Task: estimate the DFT-LDA result for a Bi_{S} center (site 2 of 2) in BaSrS2O6 in Pm, No. 6 (25% Bi doping).
Answer: cell length b 5.501 Å, cell length c 6.588 Å and change in cell volume per atom 6.278 %

Task: estimate the DFT (PBEsol) result for an ultrathin sheet of GeS (remark: doubtful).
Answer: cell length b 3.984 Å

Q: What does DFT (PBEsol) give for Fe2TeSO8F2 in C2, No. 5 (remark: not the ground state; doubtful)?
A: The cell length b is 7.255 Å.

Q: What does DFT (PBE) give for Ag3Cu5O4 in P2/m, No. 10 (remark: doubtful)?
A: The cell length b is 5.944 Å and the cell length c is 7.121 Å.

Q: What does rev-vdW-DF2 give for PdSeS in Pca21, No. 29 (remark: doubtful)?
A: The cell length b is 7.393 Å.

Task: estimate the r2SCAN+D3(BJ) result for a Hg_{Ag} center in AgNO2 in Imm2, No. 44 (1 out of 8) (remark: doubtful: two programs disagree under rev-vdW-DF2).
Answer: cell length b 6.392 Å

Task: estimate the r2SCAN meta-GGA result for a Zr_{Hf} center (next to 1 C and 5 N) in Hf4CN3 in C2/m, No. 12 (25% Zr doping).
Answer: cell length b 3.224 Å, cell length c 5.589 Å and mean dopant-site bond length (CN = 6) 2.309 Å

Q: What does DFT (PBE) give for CdTe in C2, No. 5 (biaxially strained by -1.5% in the (10-10) plane)?
A: The cell length b is 4.535 Å and the cell length c is 10.28 Å.

Task: estimate the DFT (PBE) result for Ni2GeSi in Pmn21.
Answer: cell length b 5.375 Å, cell length c 5.743 Å, volumetric mass density 6.980 g/cm^3, ⟨dNN⟩ 2.324 Å and minimum nearest-neighbour distance 2.280 Å

As measured, H4FeO2Cl2 (C2/m) has a = 7.352, b = 8.561, c = 3.637 Å (298 K, X-ray powder diffraction, on the paper's own axes) and a density of 2.358 g/cm³.
Q: What does DFT (PBE) give for rokühnite (H4FeO2Cl2)?
A: The cell length b is 8.534 Å, the cell length c is 3.545 Å, the volumetric mass density is 2.291 g/cm^3, the ⟨dNN⟩ is 1.378 Å, the ∠(a, c) of the conventional cell is 103.3 deg and the minimum nearest-neighbour distance is 0.986 Å.

As measured, KN3 (I4/mcm) has a density of 2.038 g/cm³.
Q: What does DFT (PBEsol) give for KN3 in C2/m, No. 12?
A: The cell length b is 4.156 Å, the cell length c is 5.898 Å, the volumetric mass density is 1.670 g/cm^3, the ⟨dNN⟩ is 1.597 Å and the mean nearest-neighbour (NN) distance of potassium for a coordination number of 6 is 2.835 Å.

Experimentally, AuSe (C2/m) has b = 3.668 Å (powder X-ray diffraction, on the paper's own axes).
Q: What does PBE+D3(BJ) give for beta-AuSe in C2/m, No. 12?
A: The cell length b is 3.745 Å.

Q: What does DFT (PBE) give for an As_{S} center in InS in Pnnm, No. 58 (6.25% As doping)?
A: The cell length b is 10.51 Å, the cell length c is 4.004 Å, the mean dopant-site bond length (CN = 3) is 2.687 Å and the change in cell volume per atom is 3.349 %.

Task: estimate the r2SCAN meta-GGA result for a Cu_{Ni} center in rammelsbergite (NiAs2) (1 out of 8).
Answer: cell length b 5.790 Å, mean dopant-site bond length (CN = 6) 2.441 Å and change in cell volume per atom 1.247 %

Task: estimate the r2SCAN meta-GGA result for Li4NH in C2/c, No. 15.
Answer: cell length b 9.833 Å

Q: What does DFT (PBEsol) give for a Bi_{Sn} center in Ba2Sn in Pnma, No. 62 (1 out of 8)?
A: The cell length b is 5.691 Å, the cell length c is 10.52 Å, the mean dopant-site bond length (CN = 9) is 3.717 Å and the change in cell volume per atom is -0.970 %.